Calculated properties

crystal	symmetry	case	measured	method	remark	calculated band gap [eV]
InGaSb2	P63mc	at 2 GPa	Ga0.5In0.5Sb (alloy, F-43m) at ambient pressure: band gap = 0.43 eV	r2SCAN+rVV10	-	0.00
WVO4	Pmma	FM	-	HSE06	-	0.00
silicon carbide	Pmm2	(010) in-plane biaxial strain of +2.4%	unstrained SiC (hexagonal, P63mc): band gap = 3.0 eV (300 K)	PBE	-	0.00
tetragonal perovskite barium titanate	-	-	band gap = 3.1 eV (single crystal)	GW (G0W0@PBEsol)	-	3.42
zinc-blende aluminum arsenide	-	-	band gap = 2.16 eV (approximate)	GLLB-SC	-	2.59
Cs2TiCl4Br2	Imm2	-	-	HSEsol	-	2.75
Sn3Si5	P-43m	-	-	HSE06	-	1.08
Pb3SnS4	P4/mmm	-	-	PBE	-	0.00
cubic cesium calcium bromide	-	-	-	r2SCAN	-	5.19
GeF2	Pnma	+1.5% biaxial strain in the (001) plane	-	PBE0@PBE	doubtful: the step to a band edge, which was taken from another method's bands, may not hold here	5.95
Zn2SO4	P2/c	(001) in-plane biaxial strain of +0.75%	-	PBE0@PBE	-	4.28
L12 Pt3Fe	Pm-3m	-	-	revPBE	not the ground state	0.00
Mg3CdZn2Te6	P3m1	-	-	PBE0@PBE	-	2.65
lanthanum niobate	P-4m2	cell parameters taken from YNbO4	unstrained LaNbO4 (monoclinic fergusonite, C2/c): band gap = 4.35 eV (powder, UV-vis diffuse reflectance)	r2SCAN	-	1.53
TaWSSe3	Pm	-	-	PBE	-	0.00
NbTi3O8	P2/m	-	-	RPBE	-	0.00
AlBiFe2O6	R3	cell parameters taken from TiBiFe2O6	-	r2SCAN	-	1.31
Hf5CuSn3	P63/mcm	at 8 GPa	-	vdW-DF-cx	-	0.00
rutile zinc fluoride	P42/mnm	at 2.5 GPa	ZnF2 (P42/mnm) at ambient pressure: band gap = 7.0 eV	HSE06@PBE	-	6.15
AlInGa6As8	I-42m	ε_[100] = -0.5%, uniaxial	-	HSE06@PBE	-	1.46
Ga2PAs	P3m1	-1.5% biaxial strain in the (0001) plane	unstrained Ga2PAs (alloy, F-43m): band gap = 2.0 eV (300 K)	PBEsol	-	0.90
WMoP2Br2	P-6m2	at 0.5 GPa	-	rVV10	-	0.00
cubic perovskite SrNbO3	-	(001) in-plane biaxial strain of -1.2%	-	WC	-	0.00
TiPtSe2Te2	-	sheet, +2% uniaxial strain along a shortest lattice vector	-	r2SCAN	doubtful: the gap is so narrow that the bands may be crossed or inverted	0.06
YScAlN3	C2/m	-	-	HSE06	-	1.37
In10GaPb	C2	-	-	PBEsol	-	0.00
bismuth ferrite	C2/m	-	-	r2SCAN	not the ground state	0.34
rock-salt cesium chloride	-	at 6 GPa	CsCl (Pm-3m) at ambient pressure: band gap = 8.2 eV	LDA	-	4.60
SnPt2S2Te3Se	-	free-standing 2D crystal	-	PBEsol	-	1.18
SnAsF	F-43m	at 3 GPa	-	r2SCANh	doubtful: the run may have ended in a false, metastable or unconverged electronic or spin state	0.25
ScVAs2	R-3m	(0001) in-plane biaxial strain of -0.8%	-	PBEsol	-	0.00
Ca2TiNbO6	P4/mmm	on the lattice of Sr2TiNbO6	-	PBE	-	0.00